Simulation summary

Calculations on GaAl5N6 (space group P31m, #157) with PBE0@PBE yield a calculated lowest direct bandgap of 5.600 eV.
Calculations on a sheet of MgCdCl2Br2 (space group Cm) (1 layer) with PBE+D3(BJ) yield a calculated lowest direct bandgap of 3.695 eV.
Calculations on ordered Hg0.5Zn0.5Se(11-20) surface (space group R3m, #160) (10.4 Å thick film) with WC yield a calculated lowest direct bandgap of 0.803 eV.
Calculations on Ga2SeS (space group P63mc) with DFT-LDA yield a calculated lowest direct bandgap of 1.108 eV.
With HSE06@PBE, we obtain for Ga3P2As(100) surface (space group Imm2, #44) (3.9 Å thick film) a calculated lowest direct bandgap of 2.617 eV.
With HSE06@PBE, we obtain for GaAl2N3(010) surface (space group Imm2, #44) (14.1 Å thick film) a calculated lowest direct bandgap of 3.830 eV. Measurements on GaAl2N3 (alloy, P63mc) find a band gap of 4.87 eV (film, optical transmittance and reflectance).
With r2SCAN meta-GGA, we obtain for the (110) surface of K2Zn6O7 (space group P42/mnm) (7.7 Å film) (remark: doubtful: the gap is so narrow that the bands may be crossed or inverted) a calculated lowest direct bandgap of 0.061 eV.
With r2SCAN meta-GGA, we obtain for zinc-blende gallium(III) phosphide a calculated lowest direct bandgap of 2.381 eV. When GaP (F-43m) is measured, the smallest direct gap is 2.76 eV (300 K).
Calculations on the (110) surface of CdO (space group F-43m) (9.1 Å film) with DFT (PBE) yield a calculated lowest direct bandgap of 0.567 eV. Experimentally, CdO (Fm-3m) has a smallest direct gap of 2.22 eV (polycrystal, optical, degenerate n-type, annealed at 800 C, Burstein shifted, photocurrent spectroscopy).
With HSE06@PBE, we obtain for scheelite-type zirconium germanate(001) surface (10.5 Å thick film) a calculated lowest direct bandgap of 5.976 eV.
With DFT (PBE), we obtain for ordered Ge0.5Si0.5O2(001) surface (space group P2_1, #4) (7.0 Å thick film) a calculated lowest direct bandgap of 3.023 eV.
Calculations on an ultrathin sheet of gamma-gallium(II) selenide (space group R3m, #160) (3L) with LDA (VWN) yield a calculated lowest direct bandgap of 1.099 eV. In experiments on GaSe (R3m), the band gap is 3.5 eV (film, doped, 1 layer, 77 K, Scanning tunnelling spectroscopy).
With DFT (PBEsol), we obtain for the (11-20) surface of Al2AsBi (space group R3m) (8.6 Å film) a calculated lowest direct bandgap of 1.092 eV.
Calculations on Mg3Se2S(010) surface (space group Cmc2_1, #36) (7.2 Å thick film) with HSE06@PBE yield a calculated lowest direct bandgap of 3.844 eV.
With PBE0@PBE, we obtain for Sb2STe2 (space group R3m) a calculated lowest direct bandgap of 1.086 eV.
Calculations on the (110) surface of orthorhombic tridymite (SiO2) (space group C2221) (4.4 Å film) with HSE06@PBE yield a calculated lowest direct bandgap of 7.278 eV. Measurements on bulk SiO2 (P42/mnm) find an optical gap of 8.75 eV (single crystal, 290 K, optical absorption threshold).
With SCAN, we obtain for ordered In0.8Al0.2P0.4As0.6(100) surface (space group C2, #5) (14.0 Å thick film) a calculated lowest direct bandgap of 1.231 eV.
Calculations on gallium(II) sulfide (space group R3m, #160) with PBE0@PBE yield a calculated lowest direct bandgap of 3.035 eV. In the lab, GaS (hexagonal layered, P63/mmc) shows a smallest direct gap of 3.1 eV.
Calculations on cubic boron nitride with DFT-LDA yield a calculated lowest direct bandgap of 8.830 eV. Measurements on BN (hexagonal (h-BN), P63/mmc) find a smallest direct gap of 6.4 eV (film, 300 K, photocurrent spectroscopy).
With HSE06@PBE, we obtain for In2GaP2As (space group Imm2, #44) a calculated lowest direct bandgap of 1.199 eV.
Calculations on WTeO6(10-10) surface (space group R-3, #148) (5.9 Å thick film) with HSEsol yield a calculated lowest direct bandgap of 3.479 eV.
Calculations on the (100) surface of GaAlWO6 (space group P-421m) (4.6 Å film) with PBE0@PBE yield a calculated lowest direct bandgap of 5.105 eV.
Calculations on an ultrathin sheet of ordered W0.5Mo0.5S1.5Se0.5 (space group Pm, #6) (2L) with PBE+D3(BJ) yield a calculated lowest direct bandgap of 1.494 eV.
With HSE06 hybrid DFT, we obtain for magnesium germanium arsenide(110) surface (space group I-42d, #122) (6.3 Å thick film) a calculated lowest direct bandgap of 0.995 eV.